When Au2CuAl (P4/mmm) is calculated with LAK, the volume per atom is 16 A^3/atom.

We ran PET-OMat-S (machine-learned potential) on Ru2O5 (C2/m) and found that its volume per atom is 13 A^3/atom.

When In5NP2As2 (R3m) (-2.4% isotropic strain within the (0001) plane) is calculated with AM05, the volume per atom is 24 A^3/atom.

When Ag2ZnPbTe4 (I-42m) is calculated with GGA-PBEsol, the volume per atom is 32 A^3/atom.

We ran LDA on Pb2Sn2SeSTe2 (Pm) and found that its volume per atom is 28 A^3/atom.

We ran r2SCAN+rVV10 on In6Al2O (Fm-3m) and found that its volume per atom is 22 A^3/atom.

We ran LDA on W2NiB2 (Immm) and found that its volume per atom is 10 A^3/atom.

When Cd3HgSSe3 (Amm2) is calculated with GGA-PBEsol, the volume per atom is 27 A^3/atom.

We ran HSE on Ba2CaMgN8 (C2) and found that its volume per atom is 16 A^3/atom.

When Zn3Ga (R-3m) is calculated with r²SCAN, the volume per atom is 15 A^3/atom.

When BaNiO2 (Cmcm) is calculated with GGA-PBEsol, the volume per atom is 15 A^3/atom. In experiments on it, the volume is 15.58 Å³/atom (diffraction).

When Ti2VPd3Ge3 (Amm2) is calculated with HSE03 (remark: not the ground state; doubtful), the volume per atom is 15 A^3/atom.

When Rh6ZnAgGa4 (I4/mmm) is calculated with r²SCAN, the volume per atom is 14 A^3/atom.

We ran GGA-PBEsol on KZn4Sb3 (P4/mmm) and found that its volume per atom is 26 A^3/atom.

When cubic spinel zinc germanate is calculated with r2SCAN+D3(BJ)-ATM, the volume per atom is 10 A^3/atom. In the lab, Zn2GeO4 (R-3) shows a volume of 13.41 Å³/atom (diffraction).

When Y3AgZn3Si2 (P-62m) is calculated with PET-OMat-S (machine-learned potential), the volume per atom is 20 A^3/atom.

When Si3GeCl8 (Pm) is calculated with r2SCAN+D3(BJ), the volume per atom is 28 A^3/atom.

When GaAl3B2As6 (P3m1) is calculated with PET-OMAD-S (machine-learned potential), the volume per atom is 20 A^3/atom.

When Ba2RuN2 (I4/mmm) is calculated with SCAN+rVV10, the volume per atom is 22 A^3/atom.

When CsRbAg2Te2 (P-3m1) is calculated with r2SCAN+D3(BJ), the volume per atom is 35 A^3/atom.

We ran r²SCAN on InAlPSb (Pmm2) (under 3 GPa pressure) and found that its volume per atom is 26 A^3/atom.

When Rb2CdF4 (I4/mmm) is calculated with r2SCAN+rVV10, the volume per atom is 19 A^3/atom.

When Ta2CB (P-3m1) is calculated with HSE, the volume per atom is 12 A^3/atom.

We ran r2SCAN+SOC on InScAl3Sb5 (Imm2) and found that its volume per atom is 32 A^3/atom.